B3 aluminum phosphide(110) surface, 15.6 Å slab; hybrid DFT (HSE06); EA: 4.26 eV
ullmannite nickel antimony sulfide(001) surface, 5.9 Å slab; DFT (r2SCAN); electronic density of states near the Fermi level (within about 0.2 eV): 0.587 states/eV per atom
NbWCN (P3m1, trigonal); DFT (r2SCAN); atomic volume: 10.7 A^3/atom
NaCl-type tin monophosphide, substitutional aluminum impurity at the tin site, substituted fraction x = 1/16; DFT (r2SCAN); unit cell dimension a: 5.523 Å; average distance from the dopant site to its 6 nearest neighbors: 2.639 Å; ΔV_atom/V_atom: -1.494 %
HfO2 (P42/nmc), (101) surface, 11.9 Å film; SevenNet-l3i5 (machine-learned potential); surface energy γ: 1.07 J/m^2
ordered Ga1.5Al0.5O3 (Cm, monoclinic), neutral vacant oxygen site (site 4 of 6), 30-atom supercell, referenced to the pure elements; DFT (PBEsol); formation energy: 5.01 eV
LiNbO3-type manganese metastannate, substitutional bismuth impurity at the tin site, substituted fraction x = 1/8; DFT (r2SCAN) (remark: doubtful); electronic density of states near the Fermi level (within about 0.4 eV): 0.146 states/eV per atom; spin polarization near the Fermi level: -43.06 %
wurtzite zinc telluride (P63mc, hexagonal), at a (0001) biaxial strain of +1%; DFT (PBE); unit cell dimension a: 4.403 Å; cell parameter along the c axis: 7.140 Å; vs experiment: unstrained ZnTe (hexagonal high-temperature form, P63mc): a = 4.31, c = 7.09 Å (high-temperature form, above 430 C)
germanium nitride (I-43d, cubic), substitutional sulfur impurity at the nitrogen site, substituted fraction x = 1/16; DFT (PBE) (remark: doubtful: it includes the strain energy of another functional's geometry); ΔE_sub: 2.51 eV
KHg2, (110) film, about 9 Å thick, with Au for the outermost Hg; DFT (r2SCAN); calculated band-gap energy: 0.00 eV
ordered Cd0.75Zn0.25Se(010) surface (Cm, monoclinic), 4.2 Å slab; DFT (PBEsol); calculated band-gap energy: 2.25 eV
PdTiMoS6 (Cm, monoclinic), substitutional selenium impurity at the sulfur site (site 1 of 6), substituted fraction x = 1/30; optB88-vdW; electronic density of states near the Fermi level (within about 0.4 eV): 0.248 states/eV per atom
TaWMo2Si8(010) surface (Cmm2, orthorhombic), 7.9 Å slab; DFT (PBEsol); work function Φ: 4.42 eV
Ba2LaTaO6 (R-3, rhombohedral), substitutional tungsten impurity at the tantalum site, substituted fraction x = 1/4; hybrid DFT (HSE06) (remark: doubtful); net spin magnetization integrated over the cell: 1 μ_B
ordered Si0.5Ge2.5N4 (Pm, monoclinic), neutral vacant nitrogen site (site 6 of 8), supercell size: 28 atoms; DFT (PBE) (remark: doubtful); net spin magnetization integrated over the cell: 0.167 μ_B; largest on-site spin moment: 0.047 μ_B
ordered Hg0.5Zn0.5S0.5Se0.5(11-20) surface (P3m1, trigonal), 8.1 Å slab; DFT (PBEsol); EA: 4.43 eV
HfTiSi4 (F222), (110) surface, 4.3 Å film; DFT (PBEsol) (remark: doubtful: the average over energy may be far from the value at the Fermi level itself, and can even change the other way); electronic density of states near the Fermi level (within about 0.2 eV): 0.459 states/eV per atom
ordered BaZr0.5Ti0.5O3 (P4mm, tetragonal); DFT (PBEsol); unit cell dimension a: 5.747 Å; cell parameter along the c axis: 4.180 Å
boron nitride (P-6m2, hexagonal), free-standing 2D crystal, 3-layer-thick film; non-SCC DFTB+LJ (tight binding); calculated band-gap energy: 3.95 eV; vs experiment: BN (P-6m2): optical gap = 6.1 eV (film, 1 layer, 10 K, deep-UV reflectance and photoluminescence)
FeSi-type RuSi (P213); PET-OMat-S (machine-learned potential); atomic volume: 13.3 A^3/atom
ZrTiSn2Se8 (P2/m), sheet, 2 layers; PBE+D3(BJ); electronic density of states near the Fermi level (within about 0.2 eV): 0.237 states/eV per atom
Ba3HfTi2O9 (Cmm2); HSE06+D3(BJ)-ATM; calculated max. energy gap near EF: 3.792 eV; calculated highest occupied to lowest unoccupied eigenvalue gap: 3.792 eV
FePTe3 (C2/m, monoclinic); optB88-vdW (remark: doubtful: the average over energy may be far from the value at the Fermi level itself, and can even change the other way); electronic density of states near the Fermi level (within about 0.2 eV): 0.561 states/eV per atom
BiSbTe3 (P21/m, monoclinic), free-standing 2D crystal, 2-layer-thick film; r2SCAN+rVV10; ionization energy: 4.92 eV